DFT results

We ran mBEEF on Au5Sn in C2, #5 and found that its mean atomic volume is 17.8 Å^3/atom. Experiment gives Au5Sn (R32) a volume of 17.88 Å³/atom (diffraction).

We ran rigid-ion Morse (force field) on Mg3ZnSi2O8 in Cm, #8 and found that its mean atomic volume is 9.1 Å^3/atom.

When wurtzite BeS in P63mc (-0.75% biaxial strain in the (11-20) plane) is calculated with GGA-PBEsol, the mean atomic volume is 14.0 Å^3/atom.

We ran MACE-MPA-0 (machine-learned potential) on MgCd3Hg2Te6 in P3m1, #156 (+2.4% uniaxial strain along [1-100]) and found that its mean atomic volume is 36.9 Å^3/atom.

When Ta3Zr3CN2 in P3m1, #156 is calculated with r2SCAN-L, the mean atomic volume is 14.9 Å^3/atom.

We ran r²SCAN on Nb6InBi in Pm-3, #200 and found that its mean atomic volume is 19.0 Å^3/atom.

When Ru4RhAl5 in P4/mmm, #123 is calculated with GGA-PBEsol, the mean atomic volume is 13.2 Å^3/atom.

When ZrTiPt2Si2 in P-4m2 (-2.4% biaxial strain in the (100) plane) is calculated with r²SCAN, the mean atomic volume is 17.4 Å^3/atom.